HfSnN2F2 (space group P-4m2) | rVV10 | effective mass of electrons 0.32 m0
Li6SbBi (space group R-3m) | PET-OMAD-S+D3(BJ) (machine-learned potential) | B_0 36 GPa
Cs2SrV4O12 (space group P4/mmm), uniaxial strain ε = +1.5% along [001] | MACE-MPA-0+D3(BJ) (machine-learned potential) | atomic volume 19.4 Å³ per atom [observed: unstrained Cs2SrV4O12 (P4/mmm): volume 18.40 Å³/atom (diffraction)]
Nb8C5N (space group Cmmm), (010) in-plane biaxial strain of -1.5% | DFT (LDA) | maximum first-shell bond length around nitrogen 2.150 Å | strain perpendicular to the (010) plane 0.846 %
ScBAlN3 (space group P3m1) | DFT-PBEsol | frequency of the lowest Γ-point optical mode (negative values denote imaginary frequencies) -524.4 1/cm
TaSeS (space group P-6m2) | DFT-PBE (remark: doubtful) | electronic density of states near the Fermi level (within about 0.4 eV) 0.627 states/eV per atom
CuBiS2 (space group P3m1), external pressure of 2 GPa | DFT-PBEsol | volumetric strain -3.228 %
ordered Hg0.5Zn0.5Se0.5Te0.5 (space group R3m), uniaxial strain ε = -1% along [0001] | MACE-MPA-0 (machine-learned potential) | atomic volume 30.1 Å³ per atom
MoTaS2Te2, atomically thin sheet | DFT-PBE (remark: doubtful) | vacuum work function 4.84 eV
ordered Mg0.5Zn0.5O (space group Cm), uniaxial strain ε = -1.2% along [010] | DFT (r2SCAN) | maximum first-shell bond length around zinc 1.985 Å | mean transverse normal strain 0.421 %
ordered Ta0.5Nb0.5C (space group R-3m), (0001) in-plane biaxial strain of -1% | DFT (LDA) | atomic volume 10.7 Å³ per atom
La7Ni3 (space group P63mc) | DFT (r2SCAN) | formation energy from the elements -0.21 eV atom⁻¹
Ca2ZrPbO6 (space group P4/mmm) | DFT-PBEsol (remark: doubtful) | m_h* (harmonic average over directions) 1.253 m0
IrCo2NiGe2 (space group P-4m2) | DFT-PBE | D_calc 10.49 g/cc | average nearest-neighbor distance 2.393 Å | a-axis lattice constant 3.680 Å | lattice constant c 6.007 Å | Co-site bond length averaged over the 13 nearest neighbours 2.837 Å
CoNiCu2 (space group Pmm2), +0.5% uniaxial strain along [001] | DFT-PBE | electronic density of states near the Fermi level (within about 0.2 eV) 0.986 states/eV per atom | ⟨v_F⟩ 2.610 10⁵ m/s | spin polarisation near the Fermi level -60.95 % | max. atomic spin moment m_s 1.665 Bohr magnetons | strain energy 0.126 meV/atom | σ (uniaxial, tension positive) 1.084 GPa
cubic barium zirconium oxide, uniaxial strain ε = +2% along [111] | rigid-ion Morse (force field) | atomic volume 14.9 Å³ per atom [observed: unstrained BaZrO3 (Pm-3m): volume 14.73 Å³/atom (diffraction)]
SnBi2Se4 (space group Cmme) | DFT-PBEsol | formation energy from the elements -0.31 eV atom⁻¹
MgCdGe2O6 (space group Pmn21), on the lattice of MgCdSn2O6 | DFT-PBEsol | average nearest-neighbor distance 2.047 Å | Ge-site bond length averaged over the 6 nearest neighbours 2.025 Å
iron diphosphide (space group Pnnm), constrained to the FeAs2 lattice | DFT-PBE | average nearest-neighbor distance 2.389 Å | P-site bond length averaged over the 4 nearest neighbours 2.398 Å
MnP-type IrSi (space group Pnma) | DFT-PBE | a-axis lattice constant 5.572 Å | lattice parameter b 3.286 Å | lattice constant c 6.300 Å | D_calc 12.68 g/cc | average nearest-neighbor distance 2.425 Å [observed: a = 5.546 Å (powder, on the paper's own axes), density 13.067 g/cm³ (MnP type, X-ray density)]
ordered Cd0.5Zn0.5GeSe2 (space group P4mm), external pressure of 3 GPa | DFT (LDA) | electronic density of states near the Fermi level (within about 0.4 eV) 0.321 states/eV per atom
CoTi2Al (space group R3m) | PET-OMat-S (machine-learned potential) | formation energy from the elements -0.11 eV atom⁻¹
Ge2Ga2Te5 (space group P-3m1), (0001) in-plane biaxial strain of +2% | DFT (LDA) | average in-plane normal stress (+ tensile, − compressive) 1.530 GPa
CdHgZnTe3 (space group P3m1) | DFT (r2SCAN) | elastic stiffness c33 77.95 GPa | elastic stiffness c44 14.56 GPa | Poisson's ratio (Hill) 0.328 | isotropic aggregate V_P 3.178 km/s | transverse wave speed c_T in a polycrystalline solid 1.609 km/s | Debye temperature Θ_D from the average sound velocity 167.6 K
Ga4Al2P5As (space group Cm), +1% biaxial strain in the (001) plane | GW (G₀W₀@PBE) | calculated VBM–CBM gap 2.00 eV
GaNbO4 (space group Cmmm), +0.5% biaxial strain in the (001) plane | PET-OMat-S+D3(BJ) (machine-learned potential) | atomic volume 11.3 Å³ per atom [observed: unstrained GaNbO4 (C2): volume 12.59 Å³/atom (diffraction)]
Cs2SnPbCl6 (space group P4/mmm), (001) in-plane biaxial strain of +1% | hybrid DFT (HSE06) | calculated VBM–CBM gap 1.78 eV
spinel cadmium gallium oxide | DFT-PBE (remark: doubtful) | m_h* (harmonic average over directions) 1.393 m0
Ti2NbN3 (space group Immm), -0.75% uniaxial strain along [100] | DFT-PBE | calculated VBM–CBM gap 0.00 eV
RbAu3O2 (space group P-3m1) | GW (G₀W₀@PBE) | calculated VBM–CBM gap 2.90 eV
ordered CrW0.5Mo0.5N2 (space group Cm), (100) in-plane biaxial strain of -1.2% | DFT-PBE | a-axis lattice constant 11.99 Å | lattice parameter b 2.763 Å | lattice constant c 4.784 Å | D_calc 10.05 g/cc | average nearest-neighbor distance 2.064 Å | shortest W–neighbor distance in the first coordination shell 2.065 Å
CuLi2Sb (space group Fm-3m), on the lattice of NaLi2Sb | DFT (r2SCAN) (remark: without LO-TO splitting) | highest-frequency Γ mode without LO–TO splitting 250 1/cm